DFT results

orthorhombic Sc2InAlN4 (space group Cmmm, no. 65)
functional: PBEsol
transverse wave speed cT in a polycrystalline solid: 5.120 km s⁻¹
θD from the mean sound velocity: 762.5 K

tetragonal Ta4Ru3Al (space group P4/mmm, no. 123)
functional: HISS
calculated energy gap: 0.0 eV

trigonal In3AlP2As2 (space group P3m1, no. 156), -3% uniaxial strain along [1-100]
functional: GFN1-xTB (tight binding)
remark: without LO-TO splitting
highest optical phonon frequency at Γ: 377 1/cm

rhombohedral LaH2Br (space group R-3m, no. 166)
functional: r²SCAN+D3(BJ)
remark: without LO-TO splitting
highest optical phonon frequency at Γ: 1094 1/cm

HfZr2Co3Zn3In3 (space group Imm2), +0.5% biaxial strain in the (001) plane
functional: HSEsol
elastic strain energy: 0.284 meV/atom
average in-plane stress (tensile positive): 0.575 GPa

CoPS (space group Pmn21)
functional: HSE12s
volume: 13 Å3/atom

wurtzite boron arsenide (space group P6_3mc, no. 186), at 16 GPa
functional: PBEsol
minimum optical phonon frequency ω_min at the Γ point (imaginary modes negative): 124.6 1/cm
average ε∞: 9.445
directionally averaged lattice thermal conductivity κL at 300 K: 989.9 W/m-K
κL perpendicular to c at 300 K: 1047 W/m-K
phonon thermal conductivity along the c-axis at 300 K: 874.7 W/m-K
isotropic average of the lattice thermal conductivity tensor at 300 K in the absence of isotopic disorder: 1104 W/m-K
measured: BAs (F-43m) at ambient pressure: thermal conductivity = 1320 W/(m K) (295 K); BAs (zincblende, F-43m) at ambient pressure: thermal conductivity = 1300 W/(m K) (single crystal, 298 K), thermal conductivity = 11.4 W/(cm K)

hexagonal ordered CaSe0.5Te0.5 (space group P-6m2, no. 187)
functional: r²SCAN
volume: 36 Å3/atom

tetragonal MgCu2SnSe4 (space group P-42m, no. 111)
functional: PET-OMat-S (machine-learned potential)
volume: 25 Å3/atom

monoclinic YCuSnSe2S (space group Cc, no. 9)
functional: CAM-B3LYP
volume: 25 Å3/atom

rhombohedral Zr2TiS3Se3 (space group R3, no. 146)
functional: r²SCAN
hole effective mass (harmonic mean over directions): 0.279 m_0

NbMnRuIr (space group F-43m), -0.5% biaxial strain in the (111) plane
functional: HSE06
electronic density of states near the Fermi level (within about 0.2 eV): 0.118 states/eV per atom
spin polarization ratio near the Fermi energy: -15.05 %
maximum spin magnetic moment on a single atom: 4.274 μB
elastic strain energy: 1.109 meV/atom
average in-plane stress (tensile positive): -2.390 GPa